Simulation summary

Within HSE06@PBE, cadmium zirconate (CdZrO3) [R3c, #161] ((10-10)-plane biaxial strain: +1%, cell clamped out of plane) is found to have a calculated smallest direct gap of 4.052 eV. 14H-carborundum [P3m1, #156] was studied in LDA, where its calculated smallest direct gap equals 3.112 eV. In experiments on SiC (3C, F-43m), the smallest direct gap is 5.8 eV (X5v-X1c critical point transition, assigned with band calculation, reflectivity). Within optB88-vdW, an atomically thin sheet of HfZrS2Se2 is found to have a calculated smallest direct gap of 0.823 eV. MgBi2TiO6 [R-3] (-3% biaxial strain in the (0001) plane) was studied in vdW-DF, where its calculated smallest direct gap equals 2.270 eV. SnSiO4 [Cmmm] was studied in HSEsol, where its calculated smallest direct gap equals 3.965 eV. ZnTe [F-43m] (+2.4% biaxial strain in the (001) plane) was studied in PBE+D3(BJ), where its calculated smallest direct gap equals 1.088 eV. Measurements on unstrained ZnTe (zincblende, F-43m) find a band gap of 2.3 eV. Within HSE06@PBE, TaPO5 [C2/c] (-3.6% biaxial strain in the (100) plane, other dimensions held) is found to have a calculated smallest direct gap of 5.716 eV. Al3PAs2 [Imm2, #44] (uniaxial strain ε = +2% along [100]) was studied in SCAN, where its calculated smallest direct gap equals 1.988 eV. PdBeF6 [R-3, #148] was studied in HSE06@PBE, where its calculated smallest direct gap equals 3.627 eV. Zr2SrBaO6 [R3m, #160] ((0001)-plane biaxial strain: +2.25%, cell clamped out of plane) was studied in PBEsol, where its calculated smallest direct gap equals 3.130 eV. ordered Mg0.375Zn0.625O [Pm, #6] (uniaxial strain ε = -1% along [001]) was studied in LDA, where its calculated smallest direct gap equals 1.585 eV. Within PBE0@PBE, SnZrPb2O6 [Amm2, #38] (at 6 GPa) is found to have a calculated smallest direct gap of 4.601 eV. ZnSnS2 [R3m, #160] was studied in HSE06@PBE, where its calculated smallest direct gap equals 1.721 eV. AlB3N2P2 [Pmm2, #25] was studied in r2SCAN, where its calculated smallest direct gap equals 1.571 eV. A sheet of GeBiSbTe4 (+3% uniaxial strain along a shortest lattice vector) was studied in PBE, where its calculated smallest direct gap equals 0.857 eV. Cd4Mg2Se3Te3 [P3m1, #156] (at 6 GPa) was studied in GLLB-SC, where its calculated smallest direct gap equals 1.537 eV. Within PBEsol, an atomically thin sheet of Sn2TiZrSe8 (cell parameters taken from ZrTiSn2S8) is found to have a calculated smallest direct gap of 0.275 eV. Within HSE06@PBE, GeBi4Te7 [P-3m1, #164] (ε_biax = -1% in the (0001) plane) is found to have a calculated smallest direct gap of 0.719 eV. As measured, unstrained GeBi4Te7 (P-3m1) has a band gap of 0.21 eV (powder, temperature dependence of resistivity in the intrinsic region). Within PBEsol+U, ZrZnK2O4 [F-43m, #216] (at 6 GPa) is found to have a calculated smallest direct gap of 2.380 eV. ordered Mg0.5Zn0.5O [R3m, #160] was studied in HSEsol, where its calculated smallest direct gap equals 3.278 eV. Experiment gives Mg0.5Zn0.5O (alloy, P63mc) a band gap of 4.5 eV (film). ordered Sc0.5In0.5N [P-4m2, #115] was studied in PBEsol, where its calculated smallest direct gap equals 1.919 eV. Sn2PbBaO6 [P4/mmm, #123] (uniaxial strain ε = +0.8% along [110]) was studied in PW91, where its calculated smallest direct gap equals 1.486 eV. Within LDA, beta-trisilicon tetranitride (at a pressure of 4 GPa, P63 starting geometry) is found to have a calculated smallest direct gap of 4.431 eV. In the lab, Si3N4 (Fd-3m) at ambient pressure shows a band gap of 5.05 eV. MgZnIn4O8 [F-43m] was studied in r2SCAN, where its calculated smallest direct gap equals 2.224 eV.